DFT results

compound & space group & case & method & remark & result & lab value \\
\hline
HfZn$_{2}$O$_{4}$ & P4$_{1}$22, no. 91 & - & HSE06 & - & magnetic moment per atom 0.00 Bohr magnetons per atom & - \\
Co$_{2}$BaB$_{2}$ & I4/mmm, no. 139 & - & r2SCAN & - & theoretical density 6.16 g/cc; E$_{compound}$ − E$_{competing}$ phases 14 meV atom⁻¹; energy of cohesion 4.97 eV/atom; DOS(E$_{F}$) 0.34 per eV per atom & - \\
SnPb$_{6}$O$_{8}$ & F$\bar{4}$3m, no. 216 & - & a search for surface states (r2SCAN) & - & surface band gap (semilocal DFT) 2.37 eV & - \\
Sr3Ga4O9 & P-1 & (100) surface & r2SCAN+D3 & - & ionization potential (semilocal DFT) 5.52 eV; semilocal EA 1.96 eV & - \\
ThB4 & P4/mbm & - & r2SCAN & - & mean atomic volume 10.9 A^3/atom & volume = 10.83 Å³/atom (diffraction) \\
BeNb$_{2}$Si & P2$_{1}$/m, no. 11 & - & r2SCAN & - & calculated E$_{gap}$ 0.00 eV & - \\
SnCa$_{3}$Si$_{2}$O$_{9}$(10$\bar{2}$) slab & P2$_{1}$/c, no. 14 & - & r2SCAN & - & ionisation energy 5.66 eV & - \\
GaNdTe$_{2}$ & R$\bar{3}$m, no. 166 & - & r2SCAN & - & ΔE$_{f}$ -1.08 eV/atom & - \\
Co$_{3}$YB$_{2}$ & P6/mmm, no. 191 & - & r2SCAN & - & theoretical density 7.40 g/cc; E$_{compound}$ − E$_{competing}$ phases 34 meV atom⁻¹; energy of cohesion 5.52 eV/atom; DOS(E$_{F}$) 0.32 per eV per atom & - \\
NbTa$_{6}$ & R$\bar{3}$, no. 148 & - & r2SCAN+rVV10 & - & magnetic moment per atom 0.00 Bohr magnetons per atom & - \\
hexagonal Na$_{3}$Sb & P6$_{3}$/mmc, no. 194 & - & r2SCAN+rVV10 & - & mean atomic volume 28.8 A^3/atom & volume = 29.48 Å³/atom (diffraction) \\
IrSr$_{3}$ & P$\bar{3}$1m, no. 162 & - & r2SCAN+rVV10 & - & ΔE$_{f}$ -0.07 eV/atom & - \\
Pd$_{4}$Mo & R$\bar{3}$m, no. 166 & - & r2SCAN & - & theoretical density 11.57 g/cc; E$_{compound}$ − E$_{competing}$ phases 68 meV atom⁻¹; energy of cohesion 4.42 eV/atom; DOS(E$_{F}$) 1.20 per eV per atom & - \\
Sn$_{4}$Zr$_{3}$Er$_{2}$ & P6$_{3}$/mcm, no. 193 & - & r2SCAN & 4f moments left out & magnetic moment per atom 0.00 Bohr magnetons per atom & - \\
olivine-type ErNaGeO$_{4}$ & - & - & HSE06 & 4f levels left out & calculated min. direct gap 5.65 eV; calculated E$_{g}$^SOC 5.52 eV & - \\
NiFe$_{2}$B(011) slab & Pnma, no. 62 & - & r2SCAN & - & E$_{vac}$ − E$_{F}$ 4.65 eV & - \\
MnRb$_{2}$F$_{8}$(001) slab & Pnma, no. 62 & - & r2SCAN+rVV10 & the crystal distorts in a learned potential & semilocal EA 7.76 eV; ionization potential (semilocal DFT) 8.45 eV & - \\
In$_{16}$AgTi$_{47}$ & Cm, no. 8 & - & r2SCAN & - & theoretical density 5.95 g/cc; E$_{compound}$ − E$_{competing}$ phases 12 meV atom⁻¹; energy of cohesion 4.27 eV/atom; DOS(E$_{F}$) 0.70 per eV per atom & - \\
TiPb$_{2}$O$_{4}$ & Pnma, no. 62 & - & r2SCANh & - & calculated min. direct gap 3.95 eV; calculated E$_{g}$^SOC 3.22 eV; theoretical density 7.06 g/cc; E$_{compound}$ − E$_{competing}$ phases 114 meV atom⁻¹ & - \\
Sr$_{3}$Ge$_{2}$O$_{7}$ & I4/mmm, no. 139 & - & HSE06 & - & calculated min. direct gap 4.00 eV; theoretical density 5.95 g/cc; E$_{compound}$ − E$_{competing}$ phases 101 meV atom⁻¹ & - \\
Ga$_{3}$Nb$_{5}$ & I4/mcm, no. 140 & - & revTPSS & - & calculated E$_{gap}$ 0.00 eV & band gap = 0 eV (tetragonal, a metal, no gap) \\
Hf$_{4}$BaN$_{6}$ & Cmcm, no. 63 & - & HSE06 & - & calculated min. direct gap 1.21 eV; calculated E$_{g}$^SOC 1.20 eV & - \\
Ga$_{3}$ScN$_{4}$ & Cm, no. 8 & - & the study of doping limits (r2SCAN, against HSE06's band edges) & - & n-type doping limit below the CBM -0.91 eV; p-type Fermi level limit above E$_{v}$ 0.84 eV; larger of the doping-limit offsets E$_{C}$ − E$_{lim}$(n) and E$_{lim}$(p) − E$_{V}$ 0.84 eV & - \\
B3 BeTe(110) slab & - & atoms: as cut & HSE06, as a correction to r2SCAN+rVV10 & - & IP_HSE06 5.26 eV; EA (HSE06) 2.58 eV & - \\
Sn$_{8}$Mg$_{8}$Sb$_{15}$O & C2, no. 5 & - & HSEsol & - & calculated E$_{gap}$ 0.00 eV & - \\
PbMn15O4F24 & Cm & - & r2SCAN+U & - & rigidity modulus 34 GPa; Young's modulus E 93 GPa & - \\
CdDy$_{2}$S$_{4}$(111) slab & Fd$\bar{3}$m, no. 227 & - & r2SCAN & - & γ$_{surf}$ 0.77 J/m2 & - \\
NaCd2InTe4 & I-42m & - & r2SCAN+rVV10 & - & ΔE$_{f}$ -0.60 eV/atom & - \\
rocksalt TiN & - & Be in dilute solid solution & r2SCAN & - & solution energy of Be on the Ti site -0.10 eV; ΔH$_{sol}$(Be on Ti site) at saturation 1.25 eV; ΔV per Be-for-Ti substitution -4.4 Å3; binding energy between a vacancy and substitutional beryllium on the titanium site 0.28 eV & - \\
Ta$_{3}$ZrC$_{4}$(010) slab & Cmmm, no. 65 & - & r2SCAN & - & γ$_{surf}$ 1.69 J/m2 & - \\
Ca3Pd2O7 & Cmc21 & - & r2SCAN & - & magnetic moment per atom 0.00 Bohr magnetons per atom & - \\
Y$_{2}$Ba$_{3}$O$_{6}$ & I4/mmm, no. 139 & O$_\text{i}$ defect & the study of a defect (r2SCAN, against HSE06's band edges) & - & ΔE$_{f}$ of the defect at midgap under optimal growth conditions for its formation -1.08 eV; interstitial E$_{f}$ at E$_{F}$ = E$_{g}$/2 (elemental chemical potential) -2.18 eV & - \\